ordered Cd₀.₅Zn₀.₅O, thin (11-20)-oriented layer, about 8 Å thick (on the ordered crystal's own axes), with Hg for the outermost Cd by DFT (LDA) -> electron affinity 5.36 eV
Li2MnO2 (P-3m1), (0001) surface, 20.9 Å film by DFT-PBEsol (remark: doubtful) -> electron affinity 1.30 eV
β-NaS (P63/mmc), (11-20) surface, 4.5 Å film by DFT (LDA) -> electron affinity 2.09 eV
Al1 As3 Ga2 In3 P3 (10-10) (P31m, #157), 12.3 Å film by DFT-PBE -> electron affinity 3.94 eV
wurtzite GaSb (P63mc), (10-10) surface, 14.9 Å film by WC -> electron affinity 4.05 eV [measured: GaSb (F-43m): electron affinity = 4.06 eV (approximate value)]
In1 N3 Sc1 Y1, thin (010)-oriented layer, about 7 Å thick (on the ordered crystal's own axes), with Lu for the outermost Y by RPBE -> electron affinity 2.64 eV
SnO, sheet by DFT-HSE06 -> electron affinity 2.10 eV
rhombohedral germanium monoselenide, 2D sheet, 1 layer by rev-vdW-DF2 (remark: doubtful) -> electron affinity 3.97 eV [measured: GeSe (Pnma): electron affinity = 4.27 eV (ionisation energy less the band gap)]